Simulation summary

As measured, Mg2SiO4 (Pnma) has an optical gap of 8.4 eV (optical absorption and reflectivity). trigonal Mg2SiO4 (P-3m1) was studied in DFT (LDA), where its calculated largest E_g near the Fermi energy equals 4.793 eV and its calculated HOMO-LUMO energy gap ΔE_HL equals 4.793 eV.
In experiments on undoped Pb0.8Sn0.2S (alloy, Pnma), the band gap is 1.22 eV (295 K, diffuse reflectance). Cu_{i}^0 in monoclinic Pb4SnS5 (C2/m) (30 atoms/cell) was studied in DFT-HSE06, where its calculated largest E_g near the Fermi energy equals 0.450 eV and its calculated HOMO-LUMO energy gap ΔE_HL equals 0.000 eV.
Within DD-PBE0, V_{Sc}^0 (site 2 of 2) in rhombohedral YLuSc2O6 (R3) (40 atoms/cell) is found to have a calculated largest E_g near the Fermi energy of 3.892 eV, a calculated HOMO-LUMO energy gap ΔE_HL of 2.593 eV, a total magnetic moment per cell of 3 Bohr magnetons and a maximum site-projected spin moment of 0.698 Bohr magnetons.
orthorhombic Cd2HgZnSe4 (Amm2) was studied in DFT-HSE06, where its calculated largest E_g near the Fermi energy equals 1.060 eV and its calculated HOMO-LUMO energy gap ΔE_HL equals 1.060 eV.
W_{Ta} in cubic KLi3Ta4O12 (Im-3) (1/8 substitution) was studied in DFT (LDA), where its calculated largest E_g near the Fermi energy equals 2.524 eV and its calculated HOMO-LUMO energy gap ΔE_HL equals 0.000 eV.
As measured, undoped Li2O (Fm-3m) has a band gap of 8.0 eV. Within DFT-HSE06, Ni_{Li} (3-fold site) in anticotunnite Li2O (1/32 substitution) is found to have a calculated largest E_g near the Fermi energy of 4.242 eV, a calculated HOMO-LUMO energy gap ΔE_HL of 4.242 eV, a total magnetic moment per cell of 1 Bohr magnetons and a maximum site-projected spin moment of 0.948 Bohr magnetons.
Ce_{La} (site 2 of 2) in rhombohedral CaLa2ZrO6 (R3) (1/6 substitution) was studied in r2SCAN+SOC, where its calculated largest E_g near the Fermi energy equals 3.427 eV and its calculated HOMO-LUMO energy gap ΔE_HL equals 1.075 eV.
C_{O} (site 1 of 2) in tetragonal Ta2VO6 (P4_2/mnm) (1/24 substitution) was studied in DFT-HSE06 (remark: not the ground state; doubtful: the run may have ended in a false, metastable or unconverged electronic or spin state), where its calculated largest E_g near the Fermi energy equals 0.528 eV, its calculated HOMO-LUMO energy gap ΔE_HL equals 0.000 eV and its maximum site-projected spin moment equals 2.275 Bohr magnetons.
V_{Cl}^0 (site 3 of 8) in orthorhombic W6PCl17 (Imm2) (24 atoms/cell) was studied in DFT-HSE06 (remark: doubtful: the moment doesn't fit the electron count, so bands are partly filled on this k-mesh), where its calculated largest E_g near the Fermi energy equals 0.241 eV, its calculated HOMO-LUMO energy gap ΔE_HL equals 0.000 eV, its total magnetic moment per cell equals 2 Bohr magnetons and its maximum site-projected spin moment equals 0.357 Bohr magnetons.
Within DFT-PBEsol, Al_{Ga}^0 (site 1 of 3) in monoclinic Ga3Al2N4P (Cm) (30 atoms/cell) is found to have a calculated largest E_g near the Fermi energy of 0.343 eV and a calculated HOMO-LUMO energy gap ΔE_HL of 0.343 eV.
Within HISS, v_{O}^0 (site 3 of 8) in monoclinic HfTi2VO8 (Cm) (36 atoms/cell) is found to have a calculated largest E_g near the Fermi energy of 3.128 eV, a calculated HOMO-LUMO energy gap ΔE_HL of 3.128 eV, a total magnetic moment per cell of 5 Bohr magnetons and a maximum site-projected spin moment of 1.551 Bohr magnetons.
Within DFT-HSE06, monoclinic Mg2Zn2S3Se (Pm) is found to have a calculated largest E_g near the Fermi energy of 3.380 eV and a calculated HOMO-LUMO energy gap ΔE_HL of 3.380 eV.
trigonal Sr3Mg2Cu2As4 (P-3m1) was studied in DFT-HSE06, where its calculated largest E_g near the Fermi energy equals 1.049 eV and its calculated HOMO-LUMO energy gap ΔE_HL equals 1.049 eV.
Within DFT-HSE06, monoclinic Ge3Si (P2_1/m) (biaxial ε_∥ = +2% in (001) ∥ {10-10}_hex of the parent lattice) is found to have a calculated largest E_g near the Fermi energy of 0.438 eV and a calculated HOMO-LUMO energy gap ΔE_HL of 0.438 eV.
Within DFT-PBEsol, a neutral Pd-on-S antisite in PdPt3S4 (P42/m) (32-atom cell) is found to have a calculated largest E_g near the Fermi energy of 0.270 eV and a calculated HOMO-LUMO energy gap ΔE_HL of 0.270 eV.
Experimentally, undoped ZnS (phase not stated) has a band gap of 3.6 eV (bulk). Se_{Zn} (site 1 of 8) in trigonal ZnS (P3m1) (1/24 substitution) was studied in M06-SX, where its calculated largest E_g near the Fermi energy equals 2.613 eV and its calculated HOMO-LUMO energy gap ΔE_HL equals 2.613 eV.
Zn substituting for Cd in Ra2CdBi2 (C2/c) (1 in 6) was studied in DFT-HSE06, where its calculated largest E_g near the Fermi energy equals 0.551 eV and its calculated HOMO-LUMO energy gap ΔE_HL equals 0.551 eV.
Within DFT-HSE06, rhombohedral In6GaN7 (R-3) is found to have a calculated largest E_g near the Fermi energy of 1.214 eV and a calculated HOMO-LUMO energy gap ΔE_HL of 1.214 eV.
Zn_{Al} (site 1 of 2) in triclinic Ga3Al2BAs6 (P1) (1/4 substitution) was studied in DFT-HSE06, where its calculated largest E_g near the Fermi energy equals 0.848 eV and its calculated HOMO-LUMO energy gap ΔE_HL equals 0.000 eV.
A neutral N-on-P antisite (site 2 of 3) in In6NP3As2 (Cm) (36-atom cell) was studied in PBEsol0+SOC, where its calculated largest E_g near the Fermi energy equals 1.037 eV and its calculated HOMO-LUMO energy gap ΔE_HL equals 1.037 eV.
Within DFT-HSE06, a two-dimensional (2D) nanosheet of Sb4STe5 is found to have a calculated largest E_g near the Fermi energy of 0.997 eV and a calculated HOMO-LUMO energy gap ΔE_HL of 0.997 eV.
V_{Cd}^0 (site 4 of 6) in rhombohedral MgCd6SeTe6 (R3m) (42 atoms/cell) was studied in DFT-PBEsol, where its calculated largest E_g near the Fermi energy equals 0.537 eV and its calculated HOMO-LUMO energy gap ΔE_HL equals 0.000 eV.
Within LC-ωPBE, Cs6Na3Ir3O2Cl16 (P1) (close pair) is found to have a calculated largest E_g near the Fermi energy of 7.703 eV, a calculated HOMO-LUMO energy gap ΔE_HL of 7.703 eV, a total magnetic moment per cell of 2 Bohr magnetons and a maximum site-projected spin moment of 0.700 Bohr magnetons.
monoclinic Li2CoGeS4 (Pc) was studied in HISS, where its calculated largest E_g near the Fermi energy equals 3.480 eV, its calculated HOMO-LUMO energy gap ΔE_HL equals 3.480 eV and its maximum site-projected spin moment equals 2.594 Bohr magnetons.
Within DFT-HSE06, cubic Fr2RbScF6 (Fm-3m) is found to have a calculated largest E_g near the Fermi energy of 8.389 eV and a calculated HOMO-LUMO energy gap ΔE_HL of 8.389 eV.
Hg_{Cd} (site 2 of 2) in monoclinic Cd2Zn3S5 (Cm) (1/6 substitution) was studied in PBE0-1/3, where its calculated largest E_g near the Fermi energy equals 3.779 eV and its calculated HOMO-LUMO energy gap ΔE_HL equals 3.779 eV.
monoclinic K2S2O5 (P2_1/m) was studied in DFT-HSE06, where its calculated largest E_g near the Fermi energy equals 4.867 eV and its calculated HOMO-LUMO energy gap ΔE_HL equals 4.867 eV.
Hf substituting for W in scheelite-type BaWO4 (I41/a) (1 in 4) was studied in DD-RSH-CAM (remark: doubtful), where its calculated largest E_g near the Fermi energy equals 4.038 eV.
In experiments on undoped ZnGeN2 (Pna21), the band gap is 3.4 eV (photoluminescence). Au_{Zn} in β-NaFeO2-type ZnGeN2 (1/8 substitution) was studied in DFT-r2SCAN, where its calculated largest E_g near the Fermi energy equals 1.004 eV and its calculated HOMO-LUMO energy gap ΔE_HL equals 0.250 eV.
Within DFT-HSE06, Zr_{In} (6-fold site) in brownmillerite Sr2In2O5 (1/8 substitution) is found to have a calculated largest E_g near the Fermi energy of 2.981 eV and a calculated HOMO-LUMO energy gap ΔE_HL of 0.000 eV.
Experiment gives Pb0.5Sr0.5TiO3 (alloy) an optical gap of 3.55 eV (film). SrPbTi2O6 (P-1) was studied in WC, where its calculated largest E_g near the Fermi energy equals 2.599 eV and its calculated HOMO-LUMO energy gap ΔE_HL equals 2.599 eV.
Within vdW-DF-cx, Sb_{Pb} (site 1 of 3) in trigonal Pb6S2Se3Te (P-3m1) (1/24 substitution) (remark: doubtful: the cells may differ in a second way, such as a distortion that only some of them made, so their differences needn't come from the stated change) is found to have a calculated largest E_g near the Fermi energy of 0.508 eV.